[r2SCAN+D4] calcium indium oxide Ca₃In₂O₆ (I4/mmm), at a pressure of 12 GPa: V/N = 13 Å³/atom
[mTASK] SiCl₃At (Pmn2₁): average electron effective mass = 2.91 m_0
[MGGAC] magnesium lanthanum aluminum oxide Mg₂La₃AlO₈ (Amm2): average electron effective mass = 0.68 m_0
[DFT (PBEsol)] lanthanum nickel zinc antimonide La₂Ni₃ZnSb₄ (P4̄m2), under uniaxial strain of -0.5% in the [110] direction (remark: doubtful: the average over energy may be far from the value at the Fermi level itself, and can even change the other way): density of electronic states g(E) within roughly 0.2 eV on either side of the Fermi level = 0.395 states/eV per atom
[PBEsol+U] Mg3SnSi2O8 (C2/m): hole conductivity effective mass (directional harmonic mean) = 2.396 m_0
[DFT (PBEsol)] intermetallic CrCo₁₂Sn₃ (P4/mmm) (remark: doubtful): density of electronic states g(E) within roughly 0.4 eV on either side of the Fermi level = 1.457 states/eV per atom, spin polarization P close to the Fermi level = -55.98 %, largest local spin magnetic moment μ_spin = 1.186 μ_B
[PET-OMAD-S (machine-learned potential)] Cd₄Sn₂S₃Te₃ (P3m1): single-crystal elastic constant C44 = 30.97 GPa, Poisson's ratio (Voigt–Reuss–Hill average) = 0.309, polycrystalline longitudinal sound velocity = 3.761 km s⁻¹, polycrystalline shear wave velocity = 1.978 km s⁻¹, Debye temperature from elastic constants = 227.4 K
[HSE06+D3(BJ)] VPt₃Se₆Te₂ (P3m1), under uniaxial strain of +1% in the [112̄0] direction: calculated VBM–CBM gap = 0.0 eV
[SG4] Ga₇N₃As₃Sb (Imm2) (remark: doubtful: it includes the strain energy of another functional's geometry): heat of formation = -0.1 eV atom⁻¹
[EAM (force field)] intermetallic AuAg (P2₁/m): V/N = 17 Å³/atom
[mTASK] α-gallia (R3̄c), sheared by +6.75% between the [112̄0] and [11̄00] axes: calculated lowest direct band-gap energy E_dir = 4.565 eV [observed: unstrained Ga2O3 (α (corundum), R-3c): smallest direct gap 5.3 eV]
[DFT-LDA] YBrClI (P1̄), under uniaxial strain of -0.5% in the [010] direction: calculated lowest direct band-gap energy E_dir = 2.445 eV
[MS1] Mg3La3Pt2Pd (P-62m), -1% biaxial strain in the (0001) plane: V/N = 23 Å³/atom
[TASK] rock-salt scandium monoselenide (Fm3̄m): density of electronic states g(E) within roughly 0.2 eV on either side of the Fermi level = 0.590 states/eV per atom, avg. Fermi velocity vF = 6.850 10⁵ m/s
[DFT (PBEsol)] CrPd4Au3 (I4/mmm), spins ferromagnetic: density of electronic states g(E) within roughly 0.4 eV on either side of the Fermi level = 0.802 states/eV per atom, spin polarization P close to the Fermi level = 43.84 %, largest local spin magnetic moment μ_spin = 3.017 μ_B
[DFT (PBEsol)] sodium lanthanum tantalum oxide NaLaTa₂O₆ (Fm3̄m): lowest zone-center optical phonon frequency (negative if imaginary) = -122.4 1/cm
[PBEsol+DMFT] barium lanthanum ruthenium oxide Ba₂LaRuO₆ (R3̄): largest local d moment surviving at long times in the paramagnet = 2.389 μ_B, largest instantaneous d-shell magnetic moment = 2.700 μ_B
[HSE06 hybrid DFT] cadmium tin zinc telluride Cd₂SnZn₂Te₅ (P1), ordering with Cm symmetry, 37% of pairs unlike (remark: doubtful: the cells may differ in a second way, such as a distortion that only some of them made, so their differences needn't come from the stated change): calculated VBM–CBM gap = 1.4 eV
[CHGNet 0.3.0 (machine-learned potential)] Hf₃Zr₆Ti₃Fe₂Se₄ (P31m): V/N = 19 Å³/atom
[CHGNet 0.3.0 (machine-learned potential)] strontium uranium magnesium oxide Sr₂UMgO₆ (Fm3̄m): polycrystalline longitudinal sound velocity = 5.334 km s⁻¹, polycrystalline shear wave velocity = 2.668 km s⁻¹, Debye temperature from elastic constants = 366.6 K
[rVV10] C16H11N3 (P-1): V/N = 9 Å³/atom [observed: volume 9.89 Å³/atom (293 K, diffraction)]
[DFT (PBEsol)] ZrMn₆AlIn₃Sn₂ (P6̄m2), alternating spin-up and spin-down (0001) planes: calculated VBM–CBM gap = 0.0 eV
[MACE-MPA-0 (machine-learned potential)] ordered Cs₁.₅Na₁.₅Sb (P3m1): bulk elastic modulus = 10 GPa
[RS-DDH] BaSrPb2S4 (P2/m), on the lattice of BaSrPb2Se4: calculated VBM–CBM gap = 2.5 eV
[r2SCAN meta-GGA] NaAgTlPO₄ (I4̄): average electron effective mass = 0.63 m_0
[DFT (PBEsol)] Co2AgPd (P21/m): net magnetization = 0.9 Bohr magnetons per atom
[r2SCAN meta-GGA] lanthanum molybdenum oxide La₂Mo₄O₁₅ (P2₁/c): cell parameter a = 9.075 Å, lattice constant b = 12.81 Å, lattice parameter c = 13.98 Å, crystal density = 4.833 g/cc, mean NN distance = 1.819 Å, angle between the a and c axes of the conventional cell = 130.3 ° [observed: a = 9.036 Å (X-ray and neutron powder diffraction, on the paper's own axes)]
[DFT (PBEsol)] yttrium scandium aluminum oxide Y₂ScAlO₆ (R3̄), ε = +1.6% along [0001], all other strain components zero: calculated lowest direct band-gap energy E_dir = 4.492 eV
[DFT (PBEsol)] Zn₂Cd₂SSeTe₂ (Amm2), under biaxial strain of -0.8% in the (001) plane: maximum first-shell bond length around sulfur = 2.547 Å, εzz (z normal to the (001) plane) = 1.020 %
[EAM (force field)] intermetallic Co₂Al₅ (P6₃/mmc), (112̄0) in-plane biaxial strain of +1.6%, no out-of-plane cell relaxation (remark: doubtful: the cells may differ in a second way, such as a distortion that only some of them made, so their differences needn't come from the stated change): strain-induced change in total energy = -2.519 meV atom⁻¹, ⟨σ∥⟩ (tension positive) = -0.204 GPa
[optB86b-vdW] PbSnO₃ (lead metastannate) (P4mm): V/N = 14 Å³/atom [observed: PbSnO3 (Fd-3m): volume 15.39 Å³/atom (diffraction)]
[evGW0+BSE] strontium calcium tin oxide SrCaSnO₄ (Cmcm): n_BSE(589 nm) = 1.973